First-principles data

formula & symmetry & system & theory & remark & result & observed \\
\hline
CrGeO4 & P-421m, tetragonal & at the lattice parameters of MoGeO4 & HSE06 & - & magnetic moment 0.33 μB/atom & - \\
LaCaSe2 & P4/mmm, tetragonal & -1.5% (001) biaxial strain & r2SCAN+SOC & - & volume 26.8 Å³/atom & - \\
Sr4SO3 & P-43m, cubic & - & B1WC & - & calculated band gap 3.68 eV & - \\
Pd5Si & C2/m, monoclinic & - & r2SCAN & - & mean distance from the Pd site to its 12 nearest neighbours 2.792 Å & - \\
Al5PAs4 & Imm2, orthorhombic & - & r2SCAN & - & formation energy -0.65 eV/atom & - \\
Ag5MgSr & I-4m2, tetragonal & - & r2SCAN-L & - & density of states within about 0.2 eV of the Fermi level 0.383 states/eV per atom & - \\
Ga4Ta2Sc & I4/mmm, tetragonal & - & PBEsol & - & volume 16.9 Å³/atom & - \\
Hg5Se3Te2 & Imm2, orthorhombic & - & r2SCAN & - & volume 31.9 Å³/atom & - \\
Sc2Sr2O5 & C2/m, monoclinic & - & HSE06+BSE & - & binding energy of the lowest direct exciton 0.881 eV; energy of the lowest bright exciton 4.760 eV; refractive index at 589 nm with excitons 1.993 & - \\
TlNa2PO4 & I-42m, tetragonal & - & HSE06 & - & electron effective mass 0.66 m_e & - \\
AuBi3O6 & P2/m & - & WC & - & volume 15.4 Å³/atom & - \\
silver metasilicate (Ag2SiO3) & P212121, orthorhombic & - & HSE06 & - & calculated band gap 2.04 eV & - \\
ZnCuPdLa & R3m, rhombohedral & -1% (0001) biaxial strain & HSE06 & - & calculated band gap 0.00 eV & - \\
ZnNi2Co & P4/mmm, tetragonal & - & WC & - & density of states within about 0.2 eV of the Fermi level 0.868 states/eV per atom; mean Fermi velocity 3.057 10⁵ m/s; spin polarisation near the Fermi level -56.48 %; largest spin moment on one atom 1.707 μB; magnetocrystalline anisotropy (positive for an easy axis) 0.008 meV/atom; magnetocrystalline anisotropy per volume (positive for an easy axis) 0.116 MJ/m³ & - \\
GaVF3 & Pm-3m, cubic & +2% (001) biaxial strain & r2SCAN+rVV10 & - & magnetic moment 0.00 μB/atom & - \\
Co2UGe2 & I4/mmm, tetragonal & +0.8% (001) biaxial strain & r2SCAN & - & density of states within about 0.2 eV of the Fermi level 1.118 states/eV per atom; spin polarisation near the Fermi level 44.91 %; largest spin moment on one atom 2.246 μB & - \\
Ni6Co2FeMn3 & Pmm2, orthorhombic & +1% (001) biaxial strain & MEAM (force field) & - & volume 11.5 Å³/atom & - \\
Ga2TeS & P-6m2, hexagonal & P3m1 atomic arrangement with 0% mixed pairs & evGW0@r2SCAN & - & calculated band gap 1.73 eV & - \\
xenon (Xe) & Fm-3m, cubic & - & HSE06+D3 & - & calculated smallest direct gap 7.383 eV; shear modulus (Hill average) 0.89 GPa; Young's modulus (Hill average) 2.28 GPa; elastic constant C11 2.35 GPa; elastic constant C12 1.38 GPa; elastic constant C44 1.34 GPa & Xe (fcc, Fm-3m): band gap = 9.3 eV \\
YIr2In & P63/mmc & - & MACE-MPA-0 (machine-learned potential) & - & bulk modulus 130 GPa & - \\
SnSi2 & I4/mmm, tetragonal & - & PET-OMat-S (machine-learned potential) & - & formation energy 0.39 eV/atom & - \\
Mn3Fe2Co & Pm & - & TM & - & density of states within about 0.2 eV of the Fermi level 1.227 states/eV per atom; spin polarisation near the Fermi level 37.28 %; largest spin moment on one atom 2.130 μB & - \\
TiHfSr3O7 & I4mm, tetragonal & +2.25% (110) biaxial strain & PBEsol & - & volume 14.1 Å³/atom & - \\
BaSP2O8 & C2/m, monoclinic & - & HSE06 & - & calculated smallest direct gap 3.980 eV & - \\
3R-tungsten disulphide & - & uniaxial strain ε = +0.5% along [1-100] & HSE06+D3 & - & volume 18.1 Å³/atom & unstrained WS2 (R3m): volume = 17.74 Å³/atom (diffraction) \\
PdTa2 & I4/mcm, tetragonal & at the lattice parameters of Ta2Ni & PBEsol & - & density of states within about 0.2 eV of the Fermi level 0.910 states/eV per atom & - \\
BiPbCa2O6 & R3, rhombohedral & biaxially strained by -1.5% in the (10-10) plane, cell otherwise fixed & r2SCAN & - & mean distance to the nearest neighbour 2.184 Å; shortest distance from Pb to its first shell of neighbours 2.148 Å; longest distance from Pb to its first shell of neighbours 2.257 Å & - \\
SnCdAg2Se3Te & Cm, monoclinic & - & r2SCAN & doubtful: the gap is so narrow that the bands may be crossed or inverted & calculated smallest direct gap 0.065 eV & - \\
Hg4PbMg2Se7 & R3m, rhombohedral & 1 GPa & HSE06 & - & lattice constant a 4.316 Å; lattice constant c 76.16 Å; density 6.532 g/cm³; mean distance to the nearest neighbour 2.637 Å; shortest distance from Pb to its first shell of neighbours 2.868 Å; longest distance from Pb to its first shell of neighbours 3.113 Å & - \\
calcium thiosilicate (Ca2SiS4) & P21/m, monoclinic & - & MS-B86bl & - & formation energy -1.50 eV/atom & - \\
CuAl2-type iron distannide & - & -1.6% (001) biaxial strain & r2SCAN+rVV10 & - & magnetic moment 0.62 μB/atom & - \\
Fe2SrO4 & Imma, orthorhombic & - & HSE06 & - & calculated smallest direct gap 2.567 eV; shear modulus (Hill average) 62.43 GPa; Young's modulus (Hill average) 163.8 GPa; largest spin moment on one atom 4.056 μB; Poisson's ratio (Hill average) 0.312; longitudinal speed of sound in a polycrystal 6.817 km/s & - \\